At the r2SCANh level, layered perovskite strontium pyroniobate (space group Cmc21) shows a calculated E_gap of 4.05 eV. In the lab, it shows a band gap of 3.9 eV (layered perovskite).

According to r²SCAN, Mg4Ag3 (space group I4/mmm) has a V/N of 18.6 Å3/atom.

According to r2SCAN+U+rVV10, FeBrCl2 (space group C2/c) (remark: with a line 91% as strong at 308 cm⁻¹) has a ν (strongest IR line) of 197 cm-1.

According to BSE on r2SCAN, kesterite Cu2BeSnS4 has a beryllium K-edge XANES linear dichroic signal of 4.37 Mb and a BSE depth of the lowest-energy Be K-edge XAS peak below the CBM of -1.4 eV.

At the HSE06 level, monoclinic copper germanium sulfide shows a calculated E_gap of 1.20 eV. In experiments on it, the band gap is 1.65 eV (powder, 295 K, quantum-efficiency edge).

According to r²SCAN, Sm2SiO4Se (space group Pbcm) has a Debye velocity vD of 3.43 km s⁻¹, a highest acoustic velocity v_max over all propagation directions of 5.69 km s⁻¹, a minimum sound velocity over all directions of 2.82 km s⁻¹, a characteristic acoustic impedance of the polycrystalline material of 36.3 MRayl and a minimum lattice thermal conductivity at room temperature (Cahill model) of 0.95 W/(m K).

According to phonons alone in r2SCAN, at 300 K, Ti2AlN (space group P63/mmc) has an electron MFP at room temperature of 8.27 nm.

According to r²SCAN, Li2TcF6 (space group P42/mnm) has a theoretical density of 3.81 g/cc and an energy of cohesion of 4.47 eV per atom.

At the r²SCAN level, FeCo4 (space group I4/m) shows a K0 of 202 GPa.

According to r²SCAN, the Li2CuSn(110) surface (space group F-43m) has a work function φ of 4.01 eV.

At the r²SCAN level, VMo2O6 (space group P42/mnm) shows a maximum local magnetic moment of 1.14 μ_B, a saturation magnetisation μ_0M_s of 0.00 T and an energy advantage of parallel spin alignment over the best alternative arrangement of -21 meV per magnetic atom.

According to r²SCAN, Ag2ZnSnTe4 (space group I-42m) has a theoretical density of 5.87 g/cc, an energy of cohesion of 2.70 eV per atom and an electronic density of states at the Fermi level N(EF) of 0.009 per eV per atom.

According to r2SCAN+rVV10, AgZnGaSe3 (space group Cm) has a κL along a at room temperature (BTE, r2SCAN) of 1.66 W/(m K), a lattice contribution to the thermal conductivity along b at room temperature (Boltzmann transport, r2SCAN meta-GGA) of 2.36 W/(m K), a κL,c(300 K) from DFT (r2SCAN) + phonon BTE of 1.60 W/(m K), a mean free path above which phonons carry half of the heat at room temperature (Boltzmann transport, r²SCAN) of 21.7 nm, a κL (avg., isotopically pure, 300 K, r2SCAN-BTE) of 1.90 W/(m K) and a four-phonon scattering fraction for heat-carrying modes at room temperature from the Boltzmann transport equation with r2SCAN of 29.4 %.

At the harmonic phonons in HSE06 (as a correction to r2SCAN's) level, ordered Hf0.5Zr0.5O2 (space group P-1) shows a first moment of the normalized HSE06 phonon DOS of 375 cm-1, a ZPE (HSE06) of 69.7 meV atom⁻¹, a phonon ω_min over cell-doubling q (HSE06, < 0 if imaginary) of 84 cm-1, an upper limit of the phonon spectrum calculated with HSE06 of 808 cm-1, an rms vibrational amplitude of zirconium along a single axis at 0 K with the HSE06 hybrid functional of 0.0307 Å and a ⟨F⟩_Zr (HSE06) of 373 N/m.

At the r2SCAN+rVV10 level, RbRhBi3 (space group P21/m) shows a K0 of 27 GPa.

According to r2SCAN+rVV10, the (110) surface of Zr4Pt2N (space group Fd-3m) has a surface energy per unit area of 2.46 J m-2.

According to r2SCAN+rVV10, the Cu2HgSiSe4(001) surface (space group I-42m) has an IP of 4.99 eV.

At the Boltzmann equation in r2SCAN+rVV10 level, Ag3SbTe3 (space group R-3) shows a mean relative spectral width of the phonon modes at room temperature from Boltzmann transport theory at the r²SCAN level of 15.00 %.

At the r²SCAN level, Sc2GaAs (space group Cmcm) shows an electrical resistivity due to phonon scattering at room temperature along the least resistive direction of 24.19 micro-ohm cm.

According to r²SCAN, Ti2MnFe3 (space group P63/mmc) has a maximum local magnetic moment of 2.87 μ_B, a saturation magnetisation μ_0M_s of 1.00 T and a modulus of the electron spin polarization P(EF) of 32 %.

According to r2SCAN+U+rVV10, alpha-VTeO4 (remark: the magnetic order is undecided) has a net magnetic moment μ of 0.17 Bohr magnetons per atom.

According to r2SCAN+rVV10, Sr3SiO (space group Pnma) has a K0 of 52 GPa.

At the r²SCAN level, Y3GaO (space group Cmcm) shows a net magnetic moment μ of 0.00 Bohr magnetons per atom.

At the r²SCAN level, CoNiSi4 (space group R-3m) shows a shear modulus of elasticity of 89 GPa and a modulus of elasticity of 230 GPa.

According to phonons at Γ and the response to a field (r2SCAN), Ba3Sc(CO3)F7 (space group Cmcm) has an effective PO phonon energy ħω_PO of 30 meV.

According to r²SCAN, high-temperature clinoenstatite (magnesium metasilicate) (space group C2/c) has a V/N of 10.8 Å3/atom. When MgSiO3 (Pbca) is measured, the volume is 10.39 Å³/atom (diffraction).

At the PBEsol level, the orthorhombic tungsten phosphide(011) surface shows a work function φ of 5.01 eV.

According to PBEsol, IrAl2Si2 (space group C2/m) has a formation energy per atom of -0.43 eV per atom.

According to r2SCAN+rVV10, the (021) surface of CClF3 (space group Cmc21) has a surface energy per unit area of 0.10 J m-2.

According to HSE06, RbNaSnTe5 (space group I4/mcm) has a calculated minimum direct band gap of 0.95 eV.

According to r2SCAN+rVV10, PaVO5 (space group Pbcm) has a net magnetic moment μ of 0.00 Bohr magnetons per atom.

According to HSE06, LiCrBr4 (space group P2/m) has a calculated minimum direct band gap of 2.66 eV and a calculated band gap including spin-orbit coupling of 2.33 eV.